When InAg in #156 is calculated with r²SCAN, the E_form is 0.05 eV atom⁻¹.
We ran LDA on Mg2Si (magnesium silicide) in #225 (+1% biaxial strain in the (110) plane) (remark: doubtful: the gap is so narrow that the bands may be crossed or inverted) and found that its theoretical min. direct gap is 1.821 eV. Experimentally, unstrained Mg2Si (Fm-3m) has a smallest direct gap of 2.17 eV (roughly, at 77 K, by reflectivity).
When CaPd2P2 in I4/mmm is calculated with GGA-PBEsol, the single-crystal elastic constant C33 is 218.0 GPa, the single-crystal elastic constant C44 is 61.66 GPa, the Poisson's ratio (Voigt–Reuss–Hill average) is 0.319, the aggregate compressional wave velocity V_P is 5.554 km/s, the transverse elastic wave velocity in the polycrystal is 2.863 km/s and the θ_D from the mean sound velocity is 376.4 K. As measured, it has a Debye temperature of 278 K (single crystal, calorimetric, relaxation calorimetry).
When Al2CuPt in #187 is calculated with r²SCAN (remark: doubtful: it includes the strain energy of another functional's geometry), the E_form is -0.45 eV atom⁻¹.